Ga$_{4}$Ti$_{2}$Er (I4/mmm) was studied in MS-B86bl, where its theoretical bandgap energy equals 0.0 eV.

Within LAK, HfZrO6 (Pm) is found to have a theoretical bandgap energy of 4.1 eV.

Tl3AsS3 (R3m) (+0.8% biaxial strain in the (0001) plane) was studied in HSE06@PBE, where its theoretical bandgap energy equals 1.3 eV.

Within HSE06 hybrid DFT, W$_{2}$MoSe$_{3}$Te$_{3}$ (P3m1) is found to have a theoretical bandgap energy of 0.0 eV.

Within HSE06+D3, C$_{10}$H$_{6}$In$_{2}$F$_{4}$N$_{4}$ (C2/m) is found to have a theoretical bandgap energy of 4.4 eV.

Within DFT-LDA, V9O17 (P-1) (remark: doubtful: the cells may differ in a second way, such as a distortion that only some of them made, so their differences needn't come from the stated change) is found to have a theoretical bandgap energy of 0.0 eV.

Within HSE06+D3(BJ), C$_{6}$H$_{22}$Br$_{4}$N$_{2}$Sn (P-1) (in the C$_{6}$H$_{22}$Cl$_{4}$N$_{2}$Sn lattice) is found to have a theoretical bandgap energy of 5.2 eV.

C$_{10}$H$_{20}$N$_{6}$NiO$_{8}$S$_{2}$ (P-1) (under 2 GPa) was studied in HSE06+D3(BJ) (remark: doubtful: the cell isn't fully relaxed), where its theoretical bandgap energy equals 3.7 eV.

Sn$_{3}$La$_{6}$O$_{2}$ (I4/mmm) was studied in DFT (PBEsol), where its theoretical bandgap energy equals 0.0 eV.

Within HSE06 hybrid DFT, W$_{4}$MoNbCN$_{5}$ (Pm) is found to have a theoretical bandgap energy of 0.0 eV.

FePt2Zn (P4/mmm) (+2.4% biaxial strain in the (001) plane) was studied in SOGGA, where its theoretical bandgap energy equals 0.0 eV.

Within HSE12s, CS2 (Pa-3) is found to have a theoretical bandgap energy of 4.1 eV.

ordered Li$_{0.5}$K$_{0.5}$PbCl$_{3}$ (R3) (in the LiAgPb$_{2}$Cl$_{6}$ lattice) was studied in HSE06 hybrid DFT, where its theoretical bandgap energy equals 4.4 eV.

C18H10Cl2O2S2 (P-1) (at 1.5 GPa) was studied in DD-r²SCANH, where its theoretical bandgap energy equals 2.7 eV. In the lab, C18H10Cl2O2S2 (P-1) at ambient pressure shows an optical gap of 2.08 eV (295 K, optical spectroscopy).

Al$_{2}$LiB$_{6}$ (P6/mmm) was studied in HSE06 hybrid DFT, where its theoretical bandgap energy equals 0.0 eV.

Within DFT-LDA, ordered HgSe$_{0.5}$Te$_{0.5}$ (P-4m2) (P-4m2 atomic arrangement with 33% mixed pairs) is found to have a theoretical bandgap energy of 0.0 eV.

Within HSE06 hybrid DFT, NdRbS$_{2}$ (R-3m) (remark: doubtful: the run may have ended in a false, metastable or unconverged electronic or spin state) is found to have a theoretical bandgap energy of 3.2 eV.

Within QSGW, SnPbSb$_{2}$O$_{8}$ (C2/m) is found to have a theoretical bandgap energy of 3.7 eV.

CoRhMnHf (F-43m) was studied in WC, where its theoretical bandgap energy equals 0.0 eV.

MgAgZn2Te4 (Ama2) was studied in rev-vdW-DF2, where its theoretical bandgap energy equals 0.0 eV.

Within GW (G₀W₀@PBEsol), HfAl$_{2}$SrO$_{6}$ (R32) is found to have a theoretical bandgap energy of 5.5 eV.

CuAu-ordered GaP$_{0.5}$As$_{0.5}$ was studied in GW (G₀W₀@PBEsol), where its theoretical bandgap energy equals 1.6 eV. In the lab, GaP0.5As0.5 (alloy, F-43m) shows a band gap of 2.0 eV (300 K).

Ca$_{2}$MgSbBi (Cmc2$_{1}$) was studied in PBE0, where its theoretical bandgap energy equals 1.1 eV.

ordered In$_{0.5}$Ga$_{0.375}$Al$_{0.125}$As (P-4m2) (uniaxial ε_[110] = +3%, ε$_{⊥}$ = 0) was studied in DFT (PBEsol), where its theoretical bandgap energy equals 0.0 eV.